When TiMoRu (P4/nmm) is calculated with r2SCAN+SOC, the DOS within ~0.2 eV of EF is 0.705 states/eV per atom.

We ran mBEEF on TiCo5 (P-62m) (remark: doubtful) and found that its ΔHf is -0.08 eV/atom.

We ran B1WC on orthorhombic Cd₂MgS₃ (Immm, No. 71) and found that its computed lowest direct bandgap is 1.669 eV.

When monoclinic Cd₂MgSeTe₂ (C2, No. 5) is calculated with PBEsol, the computed band gap is 0.40 eV.

When hexagonal RhBa₂ (P6₃mc, No. 186) is calculated with r2SCAN, the ρλ product along [001] is 20.43 10⁻¹⁶ Ω m².

When HCdOF (Pnma) is calculated with r2SCAN, the average volume per atom is 12.0 Å3/atom.

When hexagonal ZnNb₅ (P-62m, No. 189) is calculated with r2SCAN, the DOS within ~0.2 eV of EF is 1.259 states/eV per atom, the orientationally averaged unscreened plasma frequency is 4.129 eV, the intraband plasma frequency ωp (E ∥ ab) is 4.188 eV, the c-axis unscreened plasma energy is 4.008 eV, the direction-averaged resistivity scaling figure of merit (ρ0λ) is 9.335 10⁻¹⁶ Ω m² and the in-plane ρλ product is 9.532 10⁻¹⁶ Ω m².

We ran HSE06+D3(BJ) on rhombohedral Ba₂GeI₆ (R-3m, No. 166) and found that its single-crystal elastic constant C13 is 10.45 GPa, its single-crystal elastic constant C33 is 20.94 GPa, its single-crystal elastic constant C44 is 7.92 GPa and its Poisson's ratio νH in the Hill approximation is 0.291.

We ran r2SCAN on tetragonal Cu₂AuSbS₄ (I-42m, No. 121) (under uniaxial strain of -2% in the [001] direction) and found that its mean transverse strain ε_trans is 0.825 %.

When Ag3SO4F (P-43m) (-1% uniaxial strain along [110]) is calculated with r2SCAN+D4, the energy relative to the unstrained structure is 0.103 meV atom⁻¹ and the σ_uniaxial (tensile > 0) is -0.246 GPa.

When HfMnAu4 (P4/mmm) (at 16 GPa) is calculated with vdW-DF, the DOS within ~0.2 eV of EF is 0.426 states/eV per atom, the spin polarization ratio near the Fermi energy is 11.49 % and the largest atomic spin magnetic moment is 3.956 Bohr magnetons.

When monoclinic Cd₃Zn₂S₃Te₂ (C2, No. 5) is calculated with PET-OMAD-S (machine-learned potential), the K0 is 55 GPa.

When CuCNS (P63mc) (+1.8% shear strain between [0001] and [1-100]) is calculated with DD-r2SCANH, the computed band gap is 3.82 eV. As measured, unstrained CuCNS (P63mc) has a band gap of 3.6 eV.

We ran LDA on hexagonal CuMgP (P6₃mc, No. 186) and found that its computed lowest direct bandgap is 0.564 eV.

When tetragonal Ga₃Y₄Ag (P4/mmm, No. 123) is calculated with PET-OMat-S (machine-learned potential) (remark: without LO-TO splitting), the highest optical phonon frequency at Γ is 193 cm⁻¹.

When cubic TaNiF₆ (Fm-3m, No. 225) is calculated with PET-OMat-S (machine-learned potential), the average volume per atom is 17.9 Å3/atom.

When Ca2MnTeO6 (Fm-3m) is calculated with PBEsol (remark: not the ground state), the ΔHf is -1.96 eV/atom.

We ran r2SCAN on monoclinic PtSi₃C₃Sn (Pm, No. 6) (remark: without LO-TO splitting) and found that its highest optical phonon frequency at Γ is 760 cm⁻¹.

When zinc-blende SiGe (F-43m) (at 3 GPa) is calculated with PBEsol, the Poisson's ratio νH in the Hill approximation is 0.241, the aggregate compressional wave velocity VP is 6.511 km s⁻¹, the transverse elastic wave velocity in the polycrystal is 3.803 km s⁻¹ and the θD^el is 458.6 K.

When AgCu2SiS4 (I-42m) is calculated with PBEsol, the average volume per atom is 18.2 Å3/atom.

When rhombohedral Ga₇P₃As₃Sb (R3m, No. 160) is calculated with PET-MAD-S 1.6 (machine-learned potential), the single-crystal elastic constant C44 is 37.60 GPa, the Poisson's ratio νH in the Hill approximation is 0.240, the empirical-model Hv is 6.303 GPa, the aggregate compressional wave velocity VP is 4.990 km s⁻¹, the transverse elastic wave velocity in the polycrystal is 2.920 km s⁻¹ and the θD^el is 341.6 K.

When orthorhombic SnO (Pmn2₁, No. 31) ([100]–[001] shear strain: +1.2%) is calculated with DD-RSH-CAM, the computed band gap is 2.37 eV. Measurements on unstrained SnO (P4/nmm) find a band gap of 0.7 eV.

When AlB2-type CaSi₂ (P6/mmm, No. 191) (P = 2.5 GPa) is calculated with mBEEF, the average volume per atom is 19.7 Å3/atom. In experiments on CaSi2 (P-3m1) at ambient pressure, the volume is 22.25 Å³/atom (diffraction).

We ran PBEsol on tetragonal Na₃H₂At (I4/mmm, No. 139) and found that its single-crystal elastic constant C13 is 6.76 GPa, its single-crystal elastic constant C33 is 35.20 GPa and its single-crystal elastic constant C44 is 8.19 GPa.